Calculated properties

formula  symmetry  theory  remark  theoretical energy band gap [eV]  measured
CdSiAsP  I212121, #24  HSE06 hybrid DFT  -  1.86  -
Mg5TeS4  I4/mmm, #139  HSE06 hybrid DFT  -  2.39  -
Pb5ZrTi4O15  Cmm2  HSE06 hybrid DFT  -  3.15  -
KCdGeAs2  P-1, #2  DD-RSH-CAM with spin-orbit coupling  -  1.47  -
stannite-type Cu2CdSiTe4  -  HSE06 hybrid DFT  -  1.28  -
LiMnO4·3H2O  P63mc, #186  r²SCAN+rVV10  -  2.38  -
La4MgMo2O12  R-3, #148  r²SCAN+U  -  1.47  -
cubic perovskite CsCaCl3  Pm-3m  HSE06 hybrid DFT  -  6.85  -
monoclinic Cu2GeS3  Cc, #9  HSE06 hybrid DFT  -  1.24  band gap 1.59 eV (exciton photoluminescence)
Ruddlesden–Popper Ba3Sn2O7  -  HSE06 hybrid DFT  -  3.54  -
Sr2NI  R-3m, #166  HSE06 hybrid DFT  -  2.77  -
K2Bi2O5  Ima2, #46  HSE06 hybrid DFT  without spin-orbit coupling  0.00  -
BaSr5O6  C2/m, #12  r2SCAN meta-GGA  -  3.44  -
Mg2SnGeP4  I-4  r2SCAN meta-GGA  -  1.88  -
Al2SbAs  I-42d, #122  vdW-DF-cx  -  1.24  -
HgZn2Te2S  Cmc21  G0W0 with spin-orbit coupling  -  1.61  -